Experimentally, unstrained GaInO3 (β-Ga2O3 type, C2/m) has a band gap of 3.3 eV (approximate). Within PBEsol+D3(BJ), hexagonal GaInO₃ (strained +2.25% in shear between [1-100] and [0001]) is found to have a calculated minimum direct band gap of 1.774 eV. Within HSE06, F₃Ga₂ (C2/m) is found to have a calculated minimum direct band gap of 3.758 eV. Al₂Ga₅Sb₇ (I-4m2) (uniaxial [001] strain of -2.4%) was studied in r2SCAN-L, where its calculated minimum direct band gap equals 0.541 eV. In the lab, unstrained As2S3 (phase not stated) shows a smallest direct gap of 2.9 eV (single crystal, optical absorption and reflectivity). orpiment (As₂S₃) (uniaxial [001] strain of -2.4%) was studied in HSE06+D3(BJ), where its calculated minimum direct band gap equals 3.003 eV. Within r2SCANh, Ga8P7Sb (I-42m) is found to have a calculated minimum direct band gap of 1.990 eV. As measured, unstrained Cu2CdSnS4 (tetragonal, I-42m) has a band gap of 1.38 eV. stannite Cu2CdSnS4 (I-42m) (-0.5% uniaxial strain along [110]) was studied in SCAN0, where its calculated minimum direct band gap equals 2.037 eV. Within r2SCANh, Sn₅SrTe₆ (C2/m) is found to have a calculated minimum direct band gap of 0.903 eV. C₃H₁₂BN (R3m) was studied in rVV10, where its calculated minimum direct band gap equals 6.441 eV. Within r2SCAN-L, AsB₂P (R3m) (-2.4% biaxial strain parallel to (10-10)) is found to have a calculated minimum direct band gap of 2.663 eV. Ga2Al2As3Sb (P3m1) was studied in HSE06, where its calculated minimum direct band gap equals 0.615 eV, its orientationally averaged effective hole mass (harmonic average) equals 0.193 m₀, its Hill shear modulus equals 41.36 GPa, its Young's modulus (Voigt–Reuss–Hill average) equals 103.1 GPa, its elastic stiffness coefficient c11 equals 128.4 GPa and its elastic stiffness coefficient c12 equals 43.34 GPa. Within M08-SO, S₂Sc₆Se₂Te₅ (C2/m) is found to have a calculated minimum direct band gap of 3.683 eV. Within LDA, H₁₁Na₂O₈P (Pmn2₁) (uniaxial [100] strain of +1.5%) is found to have a calculated minimum direct band gap of 5.383 eV. CaNb₂O₈Zr (I-4m2) (strained +4.5% in shear between [110] and [001]) was studied in HSE06, where its calculated minimum direct band gap equals 4.869 eV, its median optical transition energy equals 9.749 eV, its energy relative to the unstrained structure equals 1.734 meV atom⁻¹ and its τ_shear equals 1.038 GPa. AlIn₂N₄Y (I4/mmm) (at the lattice parameters of ScIn₂AlN₄) was studied in MS-PBEl, where its calculated minimum direct band gap equals 1.306 eV. Within RS-DDH, CH₇F₅N₆O₂S (P-1) is found to have a calculated minimum direct band gap of 7.440 eV. Within GW (G0W0 from r2SCAN), SnPbGe4Si10 (Amm2) (+1.5% biaxial strain in the (010) plane) is found to have a calculated minimum direct band gap of 0.902 eV. Within r2SCAN, SSe₃TiZr (Pm) (remark: doubtful: the gap is so narrow that the bands may be crossed or inverted) is found to have a calculated minimum direct band gap of 0.339 eV. Within HSE06+D3, C₅H₅F₃Zr (P2₁/m) (pressurized to 1.5 GPa) is found to have a calculated minimum direct band gap of 5.623 eV. When Al0.6Ga0.4N (alloy, wurtzite, P63mc) is measured, the band gap is 4.72 eV (film, 295 K, optical transmission). Within TASK, Ga2Al3N5 (Imm2) is found to have a calculated minimum direct band gap of 4.443 eV. Experimentally, CdSe2Zn (alloy, F-43m) has a band gap of 2.1 eV (experimental value quoted from Adachi's 2009 compilation). Within LMBJ, CdSe₂Zn (Pmc2₁) is found to have a calculated minimum direct band gap of 2.254 eV. As measured, unstrained WO3 (P21/c) has a smallest direct gap of 3.5 eV (direct optical gap, photoelectrochemical). Within DD-RSH-CAM, hexagonal WO3 (P6/mmm) (+2% biaxial strain in the (11-20) plane) is found to have a calculated minimum direct band gap of 2.614 eV. SnPt2S2Se4 (P-3m1) was studied in r2SCAN+D3(BJ) (remark: doubtful: the gap is so narrow that the bands may be crossed or inverted), where its calculated minimum direct band gap equals 1.046 eV. Within RS-DDH, AlAsSiS (P3m1) is found to have a calculated minimum direct band gap of 2.835 eV and a median optical transition energy of 5.685 eV. AgBC₄N₃P (R3m) (uniaxial [11-20] strain of -1.2%) was studied in PBE0-1/3, where its calculated minimum direct band gap equals 6.579 eV.